Computed values

RaNiO3 in P63/mmc, hexagonal
functional: DFT (r2SCAN)
volume: 14 Å³/atom

BiNb3O9 in Pc, monoclinic
functional: hybrid DFT (HSE06)
volume: 13 Å³/atom

Be3P2 in Cmmm
functional: r2SCANh
volume: 13 Å³/atom

dicalcium cuprate (Ca2CuO3) in Immm, orthorhombic
functional: r2SCAN+U
volume: 12 Å³/atom
lab value: volume 12.56 Å³/atom (diffraction)

RhPdIn2 in Fm-3m, cubic
functional: r2SCAN+rVV10
volume: 17 Å³/atom

zinc germanate (Zn2GeO4) in Pmn21, orthorhombic
functional: DFT (r2SCAN)
volume: 13 Å³/atom
lab value: Zn2GeO4 (R-3): volume 13.41 Å³/atom (diffraction)

ReAlSi in Fdd2, orthorhombic
functional: DFT (r2SCAN)
volume: 13 Å³/atom

NaBa8Sb7O24 in I-4m2, tetragonal
functional: r2SCAN+rVV10
volume: 15 Å³/atom

Te2O5 in P21
functional: HSE06+D3
volume: 14 Å³/atom
lab value: volume 13.85 Å³/atom (diffraction)

ordered Sn0.5Si0.5O2 in P-1, triclinic
functional: DFT (r2SCAN)
volume: 12 Å³/atom

ThSiH2 in P3m1
functional: DFT (r2SCAN)
volume: 15 Å³/atom

LaFe4P12 in Im-3, cubic
functional: DFT (r2SCAN)
volume: 14 Å³/atom
lab value: volume 14.13 Å³/atom (diffraction)

chalcopyrite cadmium germanium phosphide in I-42d, tetragonal
functional: hybrid DFT (HSE06)
volume: 22 Å³/atom
lab value: volume 22.15 Å³/atom (diffraction)

AgBi8Cu7O8Se2S6 in Pmm2
functional: r2SCAN+rVV10
volume: 16 Å³/atom

LaZrTaO6 in P312, trigonal
functional: PBE0
volume: 14 Å³/atom

LuZn3Hf3F21 in C2/c, monoclinic
functional: PBE0
volume: 17 Å³/atom

GaIrSe3 in Pnma, orthorhombic
functional: r2SCAN+rVV10
volume: 24 Å³/atom

samarium bismuthide (SmBi) in Fm-3m, cubic
functional: DFT (r2SCAN)
volume: 33 Å³/atom
lab value: volume 32.19 Å³/atom (diffraction)

CdBi4 in R-3m, rhombohedral
functional: r2SCAN+rVV10
volume: 32 Å³/atom

SmNiZn2 in Cmcm, orthorhombic
functional: DFT (r2SCAN)
volume: 17 Å³/atom

HgBe4TeSe3 in P3m1
functional: DFT (r2SCAN)
volume: 20 Å³/atom

NaPdCd10In2 in Ibam, orthorhombic, NSP calculation
functional: DFT (r2SCAN)
volume: 23 Å³/atom

La5Pb2Ge2 in Cmce, orthorhombic
functional: DFT (r2SCAN)
volume: 32 Å³/atom

CoAuO2 in P63/mmc
functional: r2SCAN+U
volume: 11 Å³/atom